crystal  symmetry  case  functional  remark  result  lab value
MoP  P-6m2  (11-20) surface, 6.4 Å film  DFT-LDA  -  WF 4.82 eV  -
GeSi2N4  Pm, No. 6  carbon dopant on a nitrogen site (CN) (site 2 of 8), 1 in 16  SevenNet-0 (machine-learned potential)  -  substitutional energy 3.24 eV  -
nickel(II) oxide (101)  P42/mmc, No. 131  7.3 Å film  PET-OMAD-S (machine-learned potential)  -  surface energy per unit area 1.18 J m⁻²  -
GeAsSe  Pnna, No. 52  free-standing 2D crystal, 2 layers  r2SCAN+D3(BJ)  -  ionization potential (IP) 5.89 eV  -
ordered Mg0.75Zn0.25O  Pm-3m, No. 221  silver dopant on a zinc site (AgZn), 1 in 4  GGA-PBE  -  substitutional energy 3.49 eV  -
zinc iodide  P42/nmc, No. 137  free-standing 2D crystal, 2 layers  SCAN  -  ionization potential (IP) 6.25 eV  -
RhPb2  I4/mcm, No. 140  -  GGA-PBE  -  DOS near EF (about ±0.2 eV) 0.571 states/eV per atom  -
ordered PbMo0.5W0.5O4  I-4, No. 82  neutral hydrogen interstitial (H_i), 24-atom cell, from the pure elements  GGA-PBE  doubtful: it includes the strain energy of another functional's geometry  defect formation energy 1.23 eV  -
ordered Hf0.5Zr0.5S1.5Se0.5  Pm, No. 6  free-standing 2D crystal, 2 layers  PBE+D3(BJ)  -  cleavage energy Ecl 0.42 J m⁻²  -
MnFe2Co2  Immm, No. 71  -  GGA-PBEsol  doubtful  lattice constant a 2.442 Å; unit cell dimension b 3.470 Å; c-axis lattice parameter 12.28 Å; volumetric mass density 9.082 g cm⁻³; mean nearest-neighbour (NN) spacing 2.434 Å; shortest interatomic distance 2.432 Å  -
L12 ZnPt3 (111)  -  9.1 Å film  GGA-PBE  -  DOS near EF (about ±0.2 eV) 1.040 states/eV per atom  -
HfTaTe4  -  scandium dopant on a hafnium site (ScHf) in a sheet, 25% Sc  GGA-PBE  -  DOS near EF (about ±0.4 eV) 0.431 states/eV per atom  -
zinc-blende Si0.5Ge0.5 (110)  F-43m, No. 216  7.9 Å film, hydrogen-capped  DFT-LDA  -  γ (relative to bulk and molecular H2) 0.182 J m⁻²  -
ordered SiAs0.5P0.5  Cm, No. 8  -  PBE+D3(BJ)  doubtful  me* 0.36 m_e  -
beta-gold monoselenide (010)  -  3.7 Å film  r²SCAN  doubtful: it includes the strain energy of another functional's geometry  surface energy per unit area 0.64 J m⁻²  -
ZrWC  P3m1  Hf substituting for Zr, 1 in 9  DFT-LDA  -  DOS near EF (about ±0.4 eV) 0.584 states/eV per atom  -
AlB3N4  Cm, No. 8  -  PW91  -  calculated widest gap in the density of states around EF 4.733 eV; calculated gap between the highest occupied and lowest unoccupied levels 4.733 eV  -
SnGeSi  P3m1, No. 156  boron dopant on a silicon site (BSi) (site 2 of 4), 1 in 12  PET-OMat-S (machine-learned potential)  -  substitutional energy 1.43 eV  -
YScAlN3  P3m1, No. 156  neutral nitrogen vacancy (VN) (next to 3 Sc and 3 Y), 24-atom cell  HSE  -  calculated gap between the highest occupied and lowest unoccupied levels 0.000 eV  -
Sc2AlN3 (001)  C2/m, No. 12  11.8 Å film  GGA-PBE  -  ionization potential (IP) 3.61 eV  -
WReS3Te  P21/m  sheet, 1 layer  rVV10  doubtful  WF 4.88 eV  -
cubic antiperovskite Ca3SnO  -  -  MACE-MPA-0 (machine-learned potential)  -  volume per atom 23.1 Å³/atom  volume 22.59 Å³/atom (diffraction)
silver (111)  Fm-3m, No. 225  9.6 Å film  GGA-PBEsol  -  DOS near EF (about ±0.2 eV) 0.312 states/eV per atom  -
bismuth niobate  P2/c, No. 13  -  GGA-PBEsol  -  calculated widest gap in the density of states around EF 2.132 eV; calculated gap between the highest occupied and lowest unoccupied levels 2.132 eV  BiNbO4 (phase not stated): band gap 3.5 eV
Ge2SSe  P21/m  sheet, 4 layers  HSE06@PBE  -  calculated minimum direct band gap 1.650 eV  bulk Ge2SSe (alloy, Pnma): smallest direct gap 1.38 eV (polarised absorption and photoreflectance)
In5Al2As7  Cm, No. 8  neutral arsenic vacancy (VAs) (site 1 of 7), 42-atom cell, from the pure elements  GGA-PBE  doubtful  defect formation energy 2.13 eV  -
In2GaNSb2 (100)  I-4m2, No. 119  6.1 Å film  PBE+D3  doubtful: the cell's symmetry or starting geometry may have kept it from a lower structure  WF 4.31 eV  -
Ta2WRu (110)  P4/mmm, No. 123  9.0 Å film  r2SCAN+SOC  -  WF 4.74 eV  -
ZnCl2  I-42d  (110) surface, 8.3 Å film  HSE06@PBE  -  ionization potential (IP) 8.83 eV  -
zinc-blende indium antimonide  -  cadmium dopant on an indium site (CdIn), 1 in 16  GGA-PBE  -  lattice constant a 6.627 Å; avg. dopant–NN distance (4 neighbors) 2.837 Å; relative change in volume per atom -0.395 %  -
LuAu2In  Fm-3m, No. 225  -  r²SCAN  -  E_f -0.75 eV/atom  -
Al3PN2  Cmc21  -  PBE+D3(BJ)  -  calculated minimum direct band gap 2.610 eV  -